Calculated properties

Calculations on RaSiCl₆ in R3̄, no. 148 with HSE yield a ΔH_f of -1.65 eV atom⁻¹.
Calculations on C₁₈H₁₀Cl₂N₂O₄ in P2₁/c, no. 14 (external pressure of 4 GPa) with HSE06+D3(BJ) yield an atomic volume of 8.7 Å³/atom. In experiments on C18H10Cl2N2O4 (P21/c) at ambient pressure, the volume is 10.73 Å³/atom (300 K, diffraction).